- K3NbO(AsO4)2 [Pnma]: r2SCANh theoretical smallest direct gap 4.78 eV, theoretical band gap with SOC 4.78 eV, density ρ 3.49 g/cm3, energy above the convex hull of competing phases -21 meV per atom
- Sc3Se3S [I4132]: Meep, on r2SCAN extinction ratio of the wire grid at 365 nm 13.4 dB, optical transmission through the wire-grid polarizer (WGP) at 365 nm 73 %
- BaPdGa6 [P4/mmm], (100) surface: r2SCAN surface energy σ 0.85 J m-2
- Ti2GeO6 [Ibam]: r2SCAN volume per atom 17.2 Å^3/atom
- In4As3Se [I-42m]: isotropic Eliashberg theory in r2SCAN T_c (isotropic Migdal–Eliashberg) 0.0 K
- LuZnGaO4 [P2/m]: r2SCAN magnetization M 0.00 μB per atom
- P [P-1]: HSE06+D3 heat of formation 0.26 eV/atom [experiment: P (red, triclinic): formation enthalpy = -17.6 kJ/mol (298 K)]
- kagome iron monostannide [P6/mmm]: r2SCAN shear elastic modulus 53 GPa, tensile modulus 134 GPa
- Sc5NbRu6 [P-3m1]: r2SCAN volume per atom 16.1 Å^3/atom
- Y2MgGa2 [P4/mbm], (201) surface: r2SCAN workfunction 3.75 eV
- Sr3VO6 [Cmc21]: HSE06 theoretical smallest direct gap 2.32 eV
- MgNi2Sn2 [P-3m1]: r2SCAN magnetization M 0.00 μB per atom
- DyIr2Si2 [I4/mmm]: r2SCAN (remark: 4f moments left out) magnetization M 0.00 μB per atom
- Cd3SeS2 [Imm2], temperature: 300, grain: 20: HSE06 lattice thermal conductivity along the c axis at 300 K (BTE, HSE06) 11.21 W/mK
- lime (calcium oxide): r2SCANh static ε_r 13.4 [experiment: static permittivity = 11.8 (283 K, dielectric measurement at 2 MHz)]
- columbite-type nickel metavanadate [Pbcn], (010) surface: r2SCAN+U valence band maximum below the vacuum level 8.04 eV
- La7PBr12 [R-3]: G₀W₀@HSE06 with spin-orbit coupling signed inversion gap at the G0W0 level (negative when bands are inverted) 0.25 eV, class margin from G₀W₀ quasiparticle energies 0.25 eV
- chalcopyrite silver aluminum telluride, temperature: 300: Boltzmann equation in PBEsol average lattice thermal conductivity at 300 K from the Boltzmann transport equation (PBEsol) 2.14 W/mK, lowest directional κ_L at 300 K from the PBEsol phonon Boltzmann transport equation 2.04 W/mK, lattice thermal conductivity anisotropy κ_max/κ_min at 300 K (PBEsol, BTE) 1.07, mean frequency-normalised phonon broadening at 300 K from Boltzmann transport with the PBEsol functional 2.31 %, fraction of lattice thermal conductivity due to wave-like tunneling at 300 K from the Boltzmann transport equation with PBEsol 3.79 %
- Ba4Nb2O9 [P-6]: r2SCAN volume per atom 17.4 Å^3/atom
- SrZnGe2 [Cmcm]: r2SCAN density ρ 5.60 g/cm3, energy above the convex hull of competing phases 19 meV per atom, E_coh per atom 3.21 eV/atom, electronic DOS g(E_F) 0.26 per eV per atom
- TiNiSi-type LaPdSn, wavelength: 800, thickness: 10: PBEsol CIELAB b* 7, chroma C* 7, planar-surface α_s 48 %, daylight transmittance at a film thickness of 10 nm 27 %, hyperbolic window width ΔE 0.00 eV, polarization-dependent reflectance difference (800 nm) 9 points
- Ag2Au3Zn3 [Immm]: r2SCAN volume per atom 16.0 Å^3/atom
- elpasolite Cs2NaScF6 [Fm-3m]: HSE06 with independent particles, at long wavelengths static birefringence Δn (HSE06, IPA) 0.000, n(0) (HSE06, IPA) 1.51
- Nb4GaB [Cmcm]: r2SCAN density ρ 8.20 g/cm3, energy above the convex hull of competing phases 113 meV per atom, E_coh per atom 6.14 eV/atom, electronic DOS g(E_F) 0.51 per eV per atom
- AcAlO3 [Pm-3m]: G₀W₀@r2SCAN, with spin-orbit coupling where it matters, averaged at 300 K, over all directions average effective mass of holes in one-shot GW 1.52 m_0
- K4P2O7 [P63/mmc]: HSE06 theoretical smallest direct gap 5.44 eV
- AgHg2AlS4 [I-4]: DD-r2SCANH with spin-orbit coupling DD-r2SCANH minimum direct gap minus fundamental gap 0.00 eV
- Zr3Mn2Ga6 [Pmmn]: r2SCAN, quasi-harmonic to first order mean linear thermal expansion coefficient at 300 K from r2SCAN 11.67 ppm/K, linear thermal expansivity α averaged from 300 K to 1000 K using the r2SCAN meta-GGA 12.2 ppm/K, r2SCAN Grüneisen parameter γ at 300 K 1.55, r2SCAN thermal pressure coefficient at 300 K 3.61 MPa/K
- Sn4SbSe7 [Cm]: PBEsol shear elastic modulus 15 GPa, tensile modulus 40 GPa
- NaV2O4 [Pmmn]: r2SCAN density ρ 3.80 g/cm3, energy above the convex hull of competing phases 45 meV per atom, E_coh per atom 5.63 eV/atom
- wurtzite gallium nitride: r2SCAN volume per atom 11.4 Å^3/atom [experiment: volume = 11.52 Å³/atom (diffraction)]
- Ge5Te6 [R-3m]: r2SCAN theoretical band-gap energy 0.00 eV